{"compound": "Al2N", "space_group": "R-3m", "method": "HISS", "calculated bandgap energy [eV]": 0.00}
{"compound": "LiCuInAlTe4", "space_group": "I-4, #82", "system": "under uniaxial strain of +2% in the [110] direction", "method": "r2SCAN", "c lattice constant [Å]": 12.37, "density [g/cm³]": 4.950, "avg. NN distance r_NN [Å]": 2.658, "smallest first-neighbour distance of copper [Å]": 2.608, "largest Cu–ligand distance in the first coordination shell [Å]": 2.630, "mean transverse strain ε_trans [%]": -0.546}
{"compound": "orthorhombic yttrium indate", "system": "biaxial ε_∥ = -0.8%, (010) plane", "method": "r2SCAN", "lowest zone-centre optic mode frequency (negative when imaginary) [cm-1]": 61.01, "average ε_∞": 4.205, "polarization-averaged long-wavelength refractive index": 2.051}
{"compound": "lanthanum ditelluride", "space_group": "C2/m, #12", "system": "under uniaxial strain of +0.75% in the [100] direction", "method": "PBEsol", "volume [A^3/atom]": 35.6, "observed": "unstrained LaTe2 (P4/nmm): volume 31.74 Å³/atom (diffraction)"}
{"compound": "Rb2PdSe2", "space_group": "Immm, #71", "method": "PBEsol", "volume [A^3/atom]": 28.6}
{"compound": "CaRuZn2", "space_group": "P4/mmm", "method": "SCAN", "density of electronic states g(E) within roughly 0.2 eV on either side of the Fermi level [states/eV per atom]": 0.483, "mean Fermi velocity ⟨v_F⟩ [10⁵ m/s]": 3.107}
{"compound": "InGa3Te2S2", "space_group": "P3m1, #156", "method": "PET-OMat-S+D3(BJ) (machine-learned potential)", "Hill shear modulus [GPa]": 6.34, "Young's modulus (Voigt–Reuss–Hill average) [GPa]": 17.58, "stiffness matrix element C11 [GPa]": 57.77, "stiffness matrix element C12 [GPa]": 24.53, "stiffness matrix element C13 [GPa]": 12.44, "stiffness matrix element C33 [GPa]": 33.01}
{"compound": "Ti3S2Te4", "space_group": "P3m1, #156", "system": "at a pressure of 4 GPa", "method": "HISS", "calculated bandgap energy [eV]": 0.00}
{"compound": "Au2AgZn", "space_group": "P4/mmm, #123", "system": "at a pressure of 9 GPa", "method": "BLYP", "remark": "doubtful: it relaxed to a cell whose proportions differ from the given one's by over 8%; without LO-TO splitting", "highest optical phonon frequency at Γ [cm-1]": 184}
{"compound": "Ca2PbS3", "space_group": "P-3m1, #164", "method": "PBEsol", "directionally averaged hole effective mass (harmonic mean) [m0]": 0.380, "Hill shear modulus [GPa]": 37.16, "Young's modulus (Voigt–Reuss–Hill average) [GPa]": 92.63, "stiffness matrix element C11 [GPa]": 104.6, "stiffness matrix element C12 [GPa]": 31.59}
{"compound": "Ti3Mo5", "space_group": "Fmmm", "method": "PET-MAD-S 1.6 (machine-learned potential)", "E_f [eV/atom]": -0.12}
{"compound": "Y2S2Se", "space_group": "Immm", "system": "+4.5% shear strain between [010] and [100]", "method": "r2SCAN", "remark": "without LO-TO splitting", "highest optical phonon frequency at Γ [cm-1]": 309}